The (0001) surface plane of α-gallium oxide (9.0-Å-thick slab) was studied in HSE06@PBE, where its ionization potential equals 8.23 eV.
A 2D sheet of Ga2TeS was studied in r2SCAN meta-GGA, where its ionization potential equals 5.76 eV.
The (110) surface plane of CsKS (No. 216) (10.9-Å-thick slab) was studied in RPBE, where its ionization potential equals 2.42 eV.
Within DFT (PBEsol), the (100) surface plane of lithium tetrabromoaluminate (LiAlBr4) (No. 65) (16.8-Å-thick slab) is found to have an ionization potential of 6.17 eV.
Within HSE06@PBE, the (10-10) surface plane of LiCaP (No. 189) (12.0-Å-thick slab) is found to have an ionization potential of 3.29 eV.
Within DFT (PBEsol), the (010) surface of CdZnSe2 (Cm) (6.2 Å film) is found to have an ionization potential of 5.82 eV.
Within SCAN, a sheet of alpha-GeSe (Pnma) (4 layers) is found to have an ionization potential of 4.74 eV. In experiments on GeSe (orthorhombic (GeS-type, Pnma)), the ionisation energy is 5.47 eV (photoemission).
Within HSE06 hybrid DFT, the (100) surface plane of InGa2Sb3 (No. 44) (6.6-Å-thick slab) (remark: doubtful: the step to a band edge, which was taken from another method's bands, may not hold here) is found to have an ionization potential of 4.92 eV.